DFT results

crystal & symmetry & system & theory & remark & volume [Å³ per atom] & measured \\
\hline
CoPtNi6Si8 & #6 & -1% biaxial strain in the (001) plane & PBEsol & - & 12.1 & - \\
ordered GaSe0.2S0.8 & #71 & - & HSE06 & - & 18.4 & - \\
Ag4Zn2SnSiO8 & #1 & - & r2SCAN & - & 13.9 & - \\
Cu2FeAlO4 & #164 & +2% biaxial strain in the (10-10) plane & PBEsol & - & 10.0 & - \\
Hf5Ga4 & #193 & - & HSE06 & - & 19.0 & - \\
Ta4SnC2As & #187 & - & r2SCAN & - & 15.0 & - \\
CdCoO2 & #129 & - & PBEsol & not the ground state & 11.2 & - \\
WC-type tungsten mononitride & - & - & PET-OMAD-S (machine-learned potential) & - & 10.1 & volume = 10.23 Å³/atom (diffraction) \\